Computed values

Compound & Space group & Case & Functional & Remark & Result & expt. \\
\hline
Nb4 Si1 V1 & P4/mcc & - & MACE-MPA-0 (machine-learned potential) & - & c44 63.45 GPa; VRH Poisson's ratio 0.364; longitudinal acoustic velocity (polycrystalline average) 5.374 km/s; transverse elastic wave velocity in the polycrystal 2.486 km/s; Debye temperature derived from elastic moduli 324.9 K & - \\
Ge1 Hf2 O6 & C222 & at 1 GPa & DFT-PBEsol & - & electron band mass 0.62 m₀ & - \\
ordered Ge0.5Si0.5O2 & I-4 & +1.5% biaxial strain in the (110) plane, other dimensions held & HSE06@PBE & - & calculated direct gap Eg,dir 6.310 eV & - \\
La2Zr2O7 pyrochlore & - & -1% uniaxial strain along [110] & DFT-PBEsol & - & volume 14.0 Å3/atom & unstrained La2Zr2O7 (Fd-3m): volume = 14.26 Å³/atom (diffraction) \\
O3 S3 Sc4 & P2/m & at 4 GPa & SevenNet-0 (machine-learned potential) & - & volume 15.0 Å3/atom & - \\
C1 Mg2 P1 Y1 & P4mm & - & DFT-PBEsol & - & electronic DOS in a window of about ±0.2 eV centered on the Fermi energy 0.110 states/eV per atom & - \\
CrVO4-type PVO4 & Cmcm & -3.6% uniaxial strain along [100], other dimensions held & DFT-PBE & not the ground state & maximum local spin moment 1.498 μB; energy relative to the unstrained structure 13.39 meV/atom; uniaxial stress (tension positive) -11.03 GPa & PVO4 (Cmcm): ordered moment = 0.8 μB (for V, at 2 K, by neutron diffraction, on a powder) \\
Co2 Ni1 Ta1 & Pmm2 & - & RPBE & - & calculated Eg 0.00 eV & - \\